When GaAl₂P₃ [Cc, #9] is calculated with HSE06 hybrid DFT, the E_form is -0.7 eV atom⁻¹.
We ran r2SCAN meta-GGA on BiOS [Cmce, #64] and found that its E_form is -0.8 eV atom⁻¹.
When Mn4Al11 [P-1] is calculated with r2SCAN meta-GGA, the E_form is -0.2 eV atom⁻¹. When Mn4Al11 (P-1) is measured, the formation enthalpy is -318.1 kJ/mol.
We ran r²SCAN+rVV10 on Al₂SeS₂ [I4₁md, #109] and found that its E_form is -1.2 eV atom⁻¹.